DFT results

According to B3LYP, monoclinic Ba6Se3TeS2 (space group C2/m) ((001) plane strained biaxially by -1%) has a calculated lowest direct bandgap of 3.094 eV.
According to DFT-HSE06, orthorhombic In5PAs2Sb2 (space group Imm2) has a calculated lowest direct bandgap of 0.277 eV.
According to evGW@r2SCAN, orthorhombic SnCd2O4 (space group Pbam) has a calculated lowest direct bandgap of 2.046 eV.
At the RS-DDH level, HgSnCl6 (space group R-3) shows a calculated lowest direct bandgap of 3.302 eV.
At the DFT-HSE06 level, tetragonal ZnTl2GeS4 (space group I-42m) (at the lattice parameters of Tl2CdGeS4) shows a calculated lowest direct bandgap of 1.608 eV.
According to evGW0@r2SCAN, InAlN2 (space group R3m) (+1.6% biaxial strain in the (10-10) plane, other dimensions held) has a calculated lowest direct bandgap of 1.688 eV. Experiment gives Al0.5In0.5N (alloy, wurtzite, P63mc) an optical gap of 2.56 eV (film, sputtered on sapphire, degenerate n-type 10^20-10^21 cm-3, Burstein-Moss shifted).
At the HSEsol+SOC level, monoclinic Ga4BAs3Sb2 (space group Cm) shows a calculated lowest direct bandgap of 1.148 eV and a hole effective mass mh* harmonically averaged over directions of 0.133 mₑ.
According to DFT-HSE06, rhombohedral Ag3Rb3Sb2 (space group R-3m) has a calculated lowest direct bandgap of 1.905 eV and a hole effective mass mh* harmonically averaged over directions of 0.684 mₑ.
According to PBE0-1/3, rhombohedral Al7P2As3Sb2 (space group R3m) (under biaxial strain of +3% in the (10-10) plane, other dimensions fixed) has a calculated lowest direct bandgap of 2.039 eV.
According to M05, fluorite CeO2 (uniaxially strained by +0.75% along [001]) has a calculated lowest direct bandgap of 4.524 eV. As measured, unstrained CeO2 (fluorite, Fm-3m) has a smallest direct gap of 3.37 eV (powder, diffuse reflectance).
According to evGW@r2SCAN, monoclinic PtSnTiSe6 (space group Cm) has a calculated lowest direct bandgap of 1.581 eV.
At the optB88-vdW level, tetragonal TaAsO5 (space group P4/nmm) (uniaxially strained by -3.6% along [110]) shows a calculated lowest direct bandgap of 3.620 eV.
According to TPSSh, half-Heusler RhScTe ((001) plane strained biaxially by +2.25%) has a calculated lowest direct bandgap of 0.754 eV, a strain energy Es of 10.82 meV atom⁻¹ and an average in-plane stress (σxx + σyy)/2 (tensile > 0) of 3.972 GPa.
According to optPBE-vdW, Ba2AlNbO6 (space group Fm-3m) has a calculated lowest direct bandgap of 3.027 eV.
According to DSH, rhombohedral VAg3S3Se (space group R3m) has a calculated lowest direct bandgap of 2.965 eV.
According to GW (G0W0 from r2SCAN), orthorhombic GePtS2Se2 (space group Imm2) has a calculated lowest direct bandgap of 1.196 eV.
According to vdW-DF3-opt2, tetragonal BeMgGe2P4 (space group I-4) has a calculated lowest direct bandgap of 1.292 eV.
According to DFT-PBEsol, Al8P5Sb3 (space group Pm) (+2.25% biaxial strain in the (010) plane, other dimensions held) has a calculated lowest direct bandgap of 0.430 eV.
At the r2SCAN+D3(BJ) level, rhombohedral Zn2CaSO6 (space group R-3) shows a calculated lowest direct bandgap of 3.510 eV.
At the r2SCAN-L level, rhombohedral Zn2STe (space group R3m) ((10-10) plane strained biaxially by +1%) shows a calculated lowest direct bandgap of 0.527 eV.
At the DFT-HSE06 level, NaAsTe2 (space group R3m) shows a calculated lowest direct bandgap of 1.605 eV.
According to PBE0-1/3, rhombohedral Sb2S2Se (space group R-3m) has a calculated lowest direct bandgap of 1.919 eV. Experimentally, Sb2S2Se (alloy, Pnma) has a band gap of 1.42 eV (film, optical transmission).
At the SCAN0 level, wurtzite GaAs shows a calculated lowest direct bandgap of 2.076 eV. In experiments on GaAs (zincblende, F-43m), the band gap is 1.43 eV.
At the DFT-HSE06 level, AuIn3P2Se2 (space group P-4m2) (on the lattice of AgIn3P2Se2) shows a calculated lowest direct bandgap of 0.235 eV.
According to DD-PBE0+SOC, BeMgZn2Te4 (space group P-42m) has a calculated lowest direct bandgap of 2.285 eV.
According to DFT-HSE06, Be4Se3O (space group P-43m) (-1% uniaxial strain along [110]) has a calculated lowest direct bandgap of 2.554 eV.
According to DFT-PBEsol, cubic IrScMgGe (space group F-43m) has a calculated lowest direct bandgap of 0.676 eV.
According to DFT-r2SCAN, triclinic Zn4Cd2SeS5 (space group P1) (uniaxially strained by +2% along [001]) has a calculated lowest direct bandgap of 1.953 eV.
At the HSE06+D3(BJ) level, rhombohedral ZnSiN2 (space group R3m) ((10-10) plane strained biaxially by -0.5%) shows a calculated lowest direct bandgap of 2.100 eV.
At the DFT-HSE06 level, rhombohedral MgCN2 (space group R-3m) (uniaxially strained by +3% along [0001]) shows a calculated lowest direct bandgap of 5.893 eV.
According to DFT-PBEsol, CsF3 (space group R-3m) has a calculated lowest direct bandgap of 2.237 eV.
According to DFT-HSE06, Li2RuZnC6N6 (space group Fm-3m) has a calculated lowest direct bandgap of 4.126 eV.